Simulation summary

Task: estimate the HSE06 result for Sc₂TiSiC [P4/mmm] (same cell size and shape as Sc₂TiGaC).
Answer: computed Eg 0.00 eV

Q: What does BEEF-vdW give for BaLi2HfSe3S [Cm]?
A: The average electron effective mass is 0.89 m_e.

Task: estimate the HSE06 result for ZrTi₂Pt₃Si₃ [P3m1] (under biaxial strain of +2% in the (0001) plane, other dimensions fixed).
Answer: computed Eg 1.62 eV

Measurements on unstrained Ag2ZnSiS4 (Pc) find an optical gap of 3.28 eV (at an unstated temperature, by diffuse reflectance spectroscopy).
Q: What does B1WC give for Ag2ZnSiS4 [Pmn21] (+1% biaxial strain in the (001) plane)?
A: The computed Eg is 2.43 eV.

Task: estimate the r2SCAN result for Y₃Mg₂Al [P4/mmm].
Answer: volume 26.2 Å³ per atom

Q: What does HSE06 give for ZrRhPdAu [Pmmm]?
A: The volume is 16.2 Å³ per atom.

Q: What does r2SCAN give for ScBiO₄ [Cmmm]?
A: The E_form is -2.17 eV/atom.

Task: estimate the PBEsol result for In4NAs3 [R3m] (-2.4% biaxial strain in the (0001) plane, other dimensions held) (remark: without LO-TO splitting).
Answer: maximum zone-center phonon frequency (no LO-TO splitting) 499 1/cm

Task: estimate the PET-OMat-S (machine-learned potential) result for Co₄Ni [Immm] (under biaxial strain of +2.4% in the (100) plane, other dimensions fixed) (remark: without LO-TO splitting).
Answer: maximum zone-center phonon frequency (no LO-TO splitting) 213 1/cm

Task: estimate the PET-OMAD-S (machine-learned potential) result for KCsMg₂As₂ [P4mm].
Answer: lowest Γ-point phonon frequency excluding acoustic modes (imaginary reported as negative) 67.38 1/cm, lattice thermal conductivity (κxx + κyy + κzz)/3 at 300 K 1.899 W m⁻¹ K⁻¹, κL (⊥ c, 300 K) 2.566 W m⁻¹ K⁻¹, phonon thermal conductivity along the c-axis at 300 K 0.563 W m⁻¹ K⁻¹ and κl,avg (300 K, no isotope scattering) 1.921 W m⁻¹ K⁻¹

Task: estimate the PBEsol result for RaGa₂H₆ [R3m] (remark: doubtful).
Answer: average electron effective mass 0.45 m_e

Q: What does SOGGA give for CsKIn₂Pb₂ [P4mm]?
A: The volume is 36.4 Å³ per atom.